DFT results

Crystal & Space group & Case & expt. & Theory & Remark & V/N [Å^3/atom] \\
\hline
trigonal MgSe$_2$Zn & P3m1 & - & - & GGA-PBEsol & - & 24.3 \\
cuprite (cuprous oxide) & - & +1% uniaxial deformation along [110] & unstrained Cu2O (Pn-3m): volume = 12.97 Å³/atom (diffraction) & LDA & - & 12.1 \\
hexagonal AsLi$_6$P & P$\bar{6}$m2 & biaxially strained by +1.5% in the (10$\bar{1}$0) plane & - & GGA-PBE & - & 15.9 \\
tetragonal PbSeSnTe & P4/mmm & under 4 GPa pressure & - & LDA & - & 27.2 \\
trigonal SSeSn$_3$Te & P3m1 & - & - & r²SCAN & - & 28.4 \\
hexagonal C$_3$Mo$_2$Nb & P$\bar{6}$2m & under 10 GPa pressure & - & r²SCAN & - & 10.5 \\
PtAg3CuAl3 & P4mm & - & - & PET-OMat-S (machine-learned potential) & - & 15.8 \\
rhombohedral Cd$_2$STe & R3m & under 1.5 GPa pressure & - & GGA-PBEsol & - & 28.5 \\
monoclinic BrHgP & Cm & - & - & PBE+D3(BJ) & - & 28.5 \\
M'-yttrium tantalate & - & biaxially strained by +1.5% in the (100) plane & unstrained YTaO4 (P2/c): volume = 12.21 Å³/atom (diffraction) & MACE-MPA-0 (machine-learned potential) & - & 13.0 \\
In4Ga2As3Sb3 & P3m1 & - & - & GGA-PBEsol & - & 29.5 \\
monoclinic Al$_3$AsInSb$_3$ & Cm & - & - & GGA-PBEsol & - & 28.8 \\
SnGeSi10 & Cm & -3.6% biaxial strain in the (010) plane & - & GGA-PBE & - & 20.7 \\
trigonal MoS$_2$Se$_2$W & P3m1 & biaxially strained by -3.6% in the (0001) plane & - & GFN1-xTB (tight binding) & doubtful: it relaxed to a cell whose proportions differ from the given one's by over 8% & 17.0 \\
Ti & Fm-3m & - & Ti (P63/mmc): volume = 17.66 Å³/atom (diffraction) & GGA-PBEsol & - & 16.7 \\
orthorhombic LaAlO$_3$ (lanthanum aluminate) & Imma & under 1.5 GPa pressure & LaAlO3 (Pm-3m) at ambient pressure: volume = 11.11 Å³/atom (diffraction) & GGA-PBEsol & - & 10.7 \\
rhombohedral GeN$_4$Si$_2$ & R3m & -1.5% uniaxial deformation along [0001] & - & GGA-PBE & - & 8.9 \\
rock-salt tin selenide & - & - & volume = 27.27 Å³/atom (diffraction) & LDA & - & 25.6 \\
zinc-blende scandium nitride & - & - & ScN (Fm-3m): volume = 11.46 Å³/atom (diffraction) & LDA & - & 13.8 \\
chalcopyrite magnesium silicon nitride & I$\bar{4}$2d & -0.5% uniaxial deformation along [001] & - & revPBE & - & 11.0 \\
Na3Ag2 & P4/mmm & - & - & CHGNet 0.3.0 (machine-learned potential) & - & 25.8 \\
monoclinic Cd$_3$Hg$_2$S$_2$Te$_3$ & Cm & biaxially strained by +3% in the (001) plane & - & PBE+D3(BJ) & - & 31.6 \\
rhombohedral GeRu$_4$Si$_3$ & R3 & - & - & GGA-PBEsol & - & 13.2 \\
orthorhombic Cd$_3$MgS$_2$Se$_2$ & Cmm2 & - & - & MACE-MPA-0+D3(BJ) (machine-learned potential) & - & 26.3 \\
rock-salt titanium nitride & Fm$\bar{3}$m & under 6 GPa pressure & TiN (Fm-3m) at ambient pressure: volume = 9.51 Å³/atom (diffraction) & revPBE & - & 9.5 \\
orthorhombic BrNZn$_2$ & Pnma & biaxially strained by +1.2% in the (100) plane & - & MACE-MPA-0+D3(BJ) (machine-learned potential) & - & 18.3 \\
orthorhombic NiSn$_4$Tm$_2$ & Cmcm & - & - & GGA-PBE & - & 23.3 \\
orthorhombic GeO$_8$Si$_2$Ti & Immm & - & - & MACE-MPA-0 (machine-learned potential) & - & 9.1 \\
Fe3PtPdNi & Amm2 & +1.6% uniaxial strain along [100] & - & GGA-PBE & - & 13.2 \\
orthorhombic Al$_4$Co$_6$NbTa & Pmm2 & - & - & PET-OMat-S (machine-learned potential) & - & 12.8 \\
rhombohedral Al$_2$O$_6$SrTi & R32 & - & - & rigid-ion Morse (force field) & - & 10.6 \\
HfTiRu2O8 & P2/m & - & - & r²SCAN & - & 11.1 \\